DFT results

| compound | space group | experimental value | method | volume [Å³/atom] |
|---|---|---|---|---|
| NaSrP | #189 | - | r2SCAN | 25.3 |
| rubidium selenide | #186 | Rb2Se (Fm-3m): volume = 42.97 Å³/atom (diffraction) | PBE | 43.8 |
| LuCuIn | #189 | - | r2SCAN | 19.8 |
| BaMnFe<sub>3</sub>O<sub>7</sub> | #9 | - | HSE06 | 13.2 |
| orthorhombic BiSbSe<sub>3</sub> | #62 | - | r2SCAN+D4 | 28.6 |
| Ag<sub>2</sub>TeI<sub>6</sub> | #162 | - | r2SCAN | 36.2 |
| Cs2K2IrO4 | C2/m | - | r2SCAN | 21.7 |
| Li<sub>2</sub>Fe<sub>5</sub>S<sub>8</sub> | #81 | - | r2SCAN+rVV10 | 19.7 |
| Hf3InN | Pm-3m | - | r2SCAN+rVV10 | 17.5 |
| BaHPO<sub>4</sub>·H<sub>2</sub>O | #4 | - | r2SCAN+rVV10 | 12.1 |
| Li<sub>6</sub>NiCl<sub>8</sub> | #225 | - | r2SCAN+rVV10 | 17.2 |
| Ti<sub>2</sub>RhIr | #139 | - | PBE | 15.0 |
| ScPt<sub>2</sub>Al | #194 | - | r2SCAN | 17.0 |
| titanium difluoride | #136 | TiF2 (Fm-3m): volume = 11.42 Å³/atom (diffraction) | r2SCAN+U | 13.4 |
| Al2TeO6 | P42/mnm | - | r2SCAN | 9.6 |
| PbLu<sub>2</sub>Se<sub>4</sub> | #119 | - | r2SCAN+rVV10 | 27.6 |
| Be(HF2)F | I212121 | - | PBE | 14.7 |
| Cs<sub>2</sub>InIO<sub>6</sub> | #225 | - | r2SCAN+rVV10 | 14.6 |
| Th<sub>4</sub>Pa<sub>3</sub>Re<sub>3</sub> | #186 | - | r2SCAN | 25.8 |
| CaPtIn4 | Cmcm | - | PBE | 24.4 |
| Ta11W3Pt2S2 | P4mm | - | r2SCAN+rVV10 | 16.8 |
| lanthanum oxybromide | #166 | LaOBr (P4/nmm): volume = 21.31 Å³/atom (diffraction) | r2SCAN+rVV10 | 24.3 |
| FeCoNiGe | F-43m | - | r2SCAN | 11.7 |
| ScTi<sub>3</sub>S<sub>6</sub> | #1 | - | r2SCAN | 18.7 |